DFT results

In2Sb2S3Se3 in R3m, #160, under 1 GPa pressure
functional: optB88-vdW
calculated band gap: 0.7 eV

WV2ReS8 in Pmm2
functional: r2SCAN+D3(BJ)
formation energy: -1.0 eV/atom

Ga4Al4N5P3 in Pm, #6, uniaxial strain ε = -0.75% along [001]
functional: GGA-PBE
lattice constant a: 4.807 Å
lattice constant b: 3.439 Å
lattice constant c: 13.87 Å
density: 3.983 g/cm³
mean distance to the nearest neighbour: 2.005 Å
shortest distance from Ga to its first shell of neighbours: 1.973 Å

BiSbS3, free-standing 2D crystal, εyy = +1.5%, other strain components zero, y in-plane and ⊥ shortest lattice vector
functional: r2SCAN meta-GGA
energy relative to the unstrained cell: 1.416 meV/atom
uniaxial stress, positive in tension: 1.167 N/m

Ge2N2O in Cmc21
functional: HSEsol
calculated smallest direct gap: 4.079 eV

dolomite-type SrB2SnO6, +3% isotropic strain within the (0001) plane
functional: HSE06@PBE
calculated smallest direct gap: 5.546 eV

HfW3Mo2N6 in C2/m, #12
functional: PW91
calculated band gap: 0.0 eV

LuTaO4 in P2/c, #13
functional: LAK
remark: doubtful: it includes the strain energy of another functional's geometry
formation energy: -3.7 eV/atom

CaSrTi2O6 in Amm2, #38
functional: GGA-PBEsol
mean electron effective mass: 0.63 m_e

PtNiSi2 in Pmc21, +3.6% uniaxial strain along [010]
functional: r2SCAN meta-GGA
longest distance from Si to its first shell of neighbours: 2.735 Å
mean transverse strain: -1.092 %

Zr2WTiSi4 in Pm, #6, -2.4% strain along the [100] axis, no transverse cell relaxation
functional: DFT-LDA
density of states within about 0.2 eV of the Fermi level: 0.533 states/eV per atom
energy relative to the unstrained cell: 10.73 meV/atom
uniaxial stress, positive in tension: -9.078 GPa

In2O3 in R-3, #148
functional: GGA-PBEsol
calculated band gap: 1.2 eV
experiment: In2O3 (Ia-3): band gap = 2.61 eV

CdB2ZrO6 in R-3, #148, +1% isotropic strain within the (0001) plane
functional: HSE06@PBE
calculated smallest direct gap: 5.924 eV

GeSi7 in Amm2
functional: GGA-PBEsol
longest distance from Si to its first shell of neighbours: 2.396 Å

TiWAl6 in C2/m, #12
functional: PET-OMat-S (machine-learned potential)
volume: 15 Å³/atom

CrWN2 in P-3m1, #164, uniaxial strain ε = -2% along [0001]
functional: revTPSS
remark: doubtful
density of states within about 0.2 eV of the Fermi level: 0.639 states/eV per atom
mean Fermi velocity: 4.475 10⁵ m/s

HgTiO3 in R-3c, #167
functional: AM05
hole mass (harmonic mean over directions): 3.551 m_e

FeSb2 in I4/mcm, #140, uniaxial strain ε = -0.5% along [001]
functional: GGA-PBEsol
lattice constant a: 6.291 Å
lattice constant c: 5.637 Å
density: 8.914 g/cm³
mean distance to the nearest neighbour: 2.739 Å
shortest distance from Sb to its first shell of neighbours: 2.739 Å
longest distance from Sb to its first shell of neighbours: 3.502 Å
experiment: unstrained FeSb2 (loellingite, Pnnm): density = 8.154 g/cm³ (298 K)

rutile TiO2, +3% isotropic strain within the (100) plane
functional: GFN1-xTB (tight binding)
energy relative to the unstrained cell: 13.49 meV/atom
mean in-plane stress, positive in tension: 7.736 GPa

FeCoPdNi in Pmmm, +3% uniaxial strain along [010], other dimensions held
functional: GGA-PBEsol
net magnetic moment: 1.4 μB/atom
experiment: unstrained FeCoPdNi (alloy, Fm-3m): saturation moment per atom = 1.453 μB (50 K, isothermal magnetization)

Mn5FeSi2 in Amm2
functional: SevenNet-0 (machine-learned potential)
remark: doubtful: it relaxed to a cell whose proportions differ from the given one's by over 8%; without LO-TO splitting
highest zone-center phonon frequency: 334 cm-1

Al2YSc3O9 in P3m1, #156
functional: HSE06 hybrid DFT
calculated band gap: 4.5 eV

AlTaO4 in Pbcn, +1.6% biaxial strain in the (010) plane, other dimensions held
functional: MACE-MPA-0 (machine-learned potential)
remark: without LO-TO splitting
highest zone-center phonon frequency: 779 cm-1

Nb4AsP3 in C2, #5, +0.8% isotropic strain within the (001) plane
functional: r2SCAN meta-GGA
lattice constant a: 4.801 Å
lattice constant b: 11.61 Å
lattice constant c: 4.747 Å
density: 6.772 g/cm³
mean distance to the nearest neighbour: 2.549 Å
shortest distance from Nb to its first shell of neighbours: 2.539 Å

C, free-standing 2D crystal, εyy = +2%, other strain components zero, y in-plane and ⊥ shortest lattice vector
functional: AIREBO (force field)
lowest optical phonon at the zone centre (negative if imaginary): 519.0 cm⁻¹

PtCd4 in P4/nbm
functional: PW91
remark: doubtful
density of states within about 0.2 eV of the Fermi level: 0.275 states/eV per atom

Rb2Ca2AsSb in P4mm, #99, +1.5% isotropic strain within the (001) plane
functional: PBEsol+D3(BJ)
volume: 35 Å³/atom

Zn2SSe in P-4m2
functional: DFT-LDA
calculated smallest direct gap: 1.436 eV

YNiAl in P-62m, #189
functional: GGA-PBE
volume: 18 Å³/atom

WReS2Se2 in Pm, +4.5% biaxial strain in the (001) plane
functional: r2SCAN meta-GGA
remark: doubtful: the average over energy may be far from the value at the Fermi level itself, and can even change the other way
density of states within about 0.4 eV of the Fermi level: 0.389 states/eV per atom

Pt3TeSe5 in P3m1, #156, +2.4% equibiaxial strain in (0001), other strain components zero
functional: DFT-LDA
calculated band gap: 0.0 eV

YCoGa9 in P63/mmc
functional: GGA-PBE
net magnetic moment: 0.0 μB/atom